Calculated properties

With PBE0@PBE, we obtain for NaLiPNbS6 in R3 a calculated VBM–CBM gap of 2.26 eV.
With PET-OMat-S (machine-learned potential), we obtain for GeSiO4 in Cmmm (remark: without LO-TO splitting) a highest phonon wavenumber at q = 0 (without LO–TO splitting) of 839 1/cm.
With WC+SOC, we obtain for TlRbH2 in P4/mmm a calculated VBM–CBM gap of 0.00 eV.
Calculations on B2 CoFe in Pm-3m with revPBE yield a calculated VBM–CBM gap of 0.00 eV. Experimentally, CoFe (phase not stated) has a band gap of 0 eV (metallic, no gap).
Calculations on SnCdSeTe in R3m with rVV10 yield a mean magnitude of the group velocity on the Fermi surface of 4.591 10⁵ m/s.
Calculations on CdZnF4 in Cmmm with GGA-PBE yield an average volume per atom of 14.1 Å3/atom.
Calculations on NaAsF4 in R-3m with HSE06@PBE yield a calculated lowest direct bandgap of 5.431 eV.
With PET-MAD-S 1.6 (machine-learned potential), we obtain for a 2D slab of HfZrSe4 (+3% equibiaxial in-plane strain) a lowest zone-centre optic mode frequency (negative when imaginary) of 51.90 1/cm.
With PBE0, we obtain for LaOCl (lanthanum oxychloride) in P4/nmm a calculated lowest direct bandgap of 6.387 eV.
With MACE-MPA-0 (machine-learned potential), we obtain for MgTiCo6C2 in P4/mmm an E_form of -0.18 eV atom⁻¹.
With GGA-PBEsol, we obtain for Sr2ZrTiO6 in Amm2 (at 2 gigapascals) a unit-cell parameter a of 7.916 angstrom, a cell parameter along the b axis of 5.704 angstrom, a c-axis lattice parameter of 5.756 angstrom, a ρ_calc of 5.243 g/cm3 and a ⟨dNN⟩ of 2.060 angstrom.
With SevenNet-0 (machine-learned potential), we obtain for L10 TiRh (+1.2% equibiaxial strain in (001)) an average volume per atom of 15.1 Å3/atom. In the lab, unstrained TiRh (P4/mmm) shows a volume of 14.95 Å³/atom (diffraction).
With r²SCAN, we obtain for TiSi3O8 in C2/m a lowest zone-centre optic mode frequency (negative when imaginary) of 144.0 1/cm, an average high-frequency dielectric constant of 4.200 and a directionally averaged long-wavelength refractive index of 2.049.
With r²SCAN, we obtain for W6RhPt in P4/mmm an average volume per atom of 15.5 Å3/atom.
Calculations on ZrTi3Si8 in C222 (biaxially strained by +1.5% in the (001) plane, cell otherwise fixed) with RPBE yield a D(E) averaged from about 0.4 eV below to about 0.4 eV above EF of 0.374 states/eV per atom.
With RPBE, we obtain for TiVMnFe in P4mm a mean magnitude of the group velocity on the Fermi surface of 3.367 10⁵ m/s.
Calculations on zinc-blende GaP in F-43m with GW (G₀W₀@PBE) yield a calculated VBM–CBM gap of 2.20 eV. Experiment gives it a band gap of 2.26 eV (zinc blende, indirect).
Calculations on Zr2Sn3O10 in Cmmm with GGA-PBE yield an average volume per atom of 12.8 Å3/atom.
Calculations on VO in R-3m (-0.5% uniaxial strain along [0001]) with GGA-PBE yield an average volume per atom of 9.6 Å3/atom. When unstrained VO (Fm-3m) is measured, the volume is 8.57 Å³/atom (diffraction).
With HSE06@PBE, we obtain for beta-antimony(III) oxide (+3% equibiaxial strain in (001)) a calculated lowest direct bandgap of 3.170 eV. When unstrained Sb2O3 (orthorhombic, Pccn) is measured, the optical gap is 3.3 eV.
Calculations on InAlSb2 in P3m1 with GW (G₀W₀@PBE) yield a calculated lowest direct bandgap of 0.944 eV.
Calculations on a 2D slab of GeSb2S4 with HSE06@PBE yield a calculated lowest direct bandgap of 0.802 eV.
With PBE+U, we obtain for BaMn7O12 in Im-3 a magnetization M of 1.35 μB/atom.
With r²SCAN, we obtain for GeSi2 in C2/m (+3% uniaxial strain along [100], other dimensions held) a calculated lowest direct bandgap of 0.506 eV.